Computed values

compound	symmetry	case	expt.	method	remark	result
AlAs₂Ga₃N₂	Cmm2, no. 35	neutral N antisite on the As site (NAs), supercell of 32 atoms	-	DFT (PBEsol)	-	density of states within about 0.4 eV of the Fermi level 0.106 states/eV per atom
BaFe₂O₈P₂	P1̄, no. 2	(100) surface, 8.1 Å thick film	-	DFT (PBE)	-	electron affinity 4.20 eV
stishovite (O₂Si)	P4₂/mnm, no. 136	(100) surface, 14.7 Å thick film	O2Si (phase not stated): mean surface energy = 0.307 J/m² (silica)	MACE-MPA-0 (machine-learned potential)	-	surface energy 0.96 J/m2
AlInN₃Sc	Cc, no. 9	-	-	HSE03	-	theoretical widest gap near the Fermi level 3.181 eV; theoretical gap between filled and empty levels 3.181 eV
rutile F₂Mg	-	neutral F-site vacancy (VF), (001)-oriented, in-plane biaxial strain of +1.5%, supercell size 24 atoms	-	DFT (PBE)	-	mean outward shift of the defect site's first shell of neighbours 0.019 Å; largest shift of a host atom 0.035 Å
MnP	-	(001)-oriented slab, ~9 Å thick	-	DFT (PBE)	-	work function 4.94 eV
CuO₂Zn	P3m1, no. 156	neutral Zn antisite on the Cu site (ZnCu) (site 3 of 3), 48-atom host supercell, chemical potentials taken from the elemental phases	-	DFT (r2SCAN)	-	defect formation energy -2.02 eV
InPd₂Sr₂	C2/c, no. 15	-	a = 10.487, b = 6.035, c = 8.306 Å (Crystal structure determination, on the paper's own axes)	DFT (r2SCAN)	-	lattice constant a 10.46 Å; lattice constant b 6.049 Å; lattice constant c 8.355 Å; β of the conventional cell 103.7 °
MoSi₂	Fmmm, no. 69	vanadium-for-Mo substitution, +0.75% biaxial strain in the (110) plane, 1/9 doping	-	DFT (LDA)	doubtful	density of states within about 0.4 eV of the Fermi level 0.193 states/eV per atom
InGaAsSb	R3m	(11-20) surface, 6.4 Å film	-	DFT (LDA)	-	mean distance to the nearest neighbour 2.544 Å; distance between the film's outermost nuclei 5.110 Å; shortest distance between two atoms 2.443 Å
LiAlC	F-43m	-	-	DFT (PBEsol)	-	density 2.607 g/cm³; mean distance from Al to its 4 nearest neighbours 2.118 Å
Hf2ZrGeSi2N8	C2	-	-	MACE-MPA-0 (machine-learned potential)	-	energy of formation -1.06 eV/atom